Simulation summary

formula	space group	system	method	atomic volume [Å³ per atom]	measured
aluminium niobate	Pbcn, orthorhombic	-2.4% (001) biaxial strain	r2SCAN	9.8	-
CoNiSn8	C222, orthorhombic	-	PBEsol	21.8	-
spinel Y2CdS4	Fd-3m, cubic	under an applied pressure of 0.5 GPa	MACE-MPA-0+D3(BJ) (machine-learned potential)	24.9	-
ZrSn2S4Se2	P3m1, trigonal	-	PET-OMat-S+D3(BJ) (machine-learned potential)	23.2	-
La2ScTiO6	P4/mmm, tetragonal	-	PET-OMat-S (machine-learned potential)	13.0	-
Ga2PSb	P-4m2	-	PBE+D4	24.2	-
Sc2InGaO6	R3, rhombohedral	-	PBE	11.8	-
trinickel nitride	P6_322, hexagonal	-1% (0001) biaxial strain	PBE	9.8	-
KScHg2F8	Cm, monoclinic	-	PBE	22.0	-
Si2CGe	P3m1, trigonal	-	PBEsol	14.9	-
monoclinic Li2ZrO3	C2/c	-1.5% biaxial strain in the (001) plane	rigid-ion Morse (force field)	9.9	-
Mg2Cd2SeTe3	Cm, monoclinic	uniaxial [001] strain of +1.6%	PBEsol	32.0	-
antiperovskite Sr3PbO	Pm-3m	-	r2SCAN	27.7	volume 27.32 Å³/atom (diffraction)
Sc2InN3	Immm, orthorhombic	uniaxial [010] strain of -2%	PBE	12.0	-
Sn3SiO8	R-3	+1% biaxial strain in the (0001) plane	rigid-ion Morse (force field)	10.4	-
CaHCl	P63/mmc	-	PET-OMAD-S (machine-learned potential)	16.4	CaHCl (P4/nmm): volume 16.96 Å³/atom (diffraction)